As measured, TbCrO4 (I41/amd) has a volume of 13.44 Å³/atom (diffraction). According to HSE, TbCrO4 (I41/amd) has a volume of 13 Å³ per atom.

In experiments on LaOBr (P4/nmm), the volume is 21.31 Å³/atom (diffraction). At the rev-vdW-DF2 level, lanthanum oxide bromide (LaOBr) (P4/nmm) shows a volume of 21 Å³ per atom.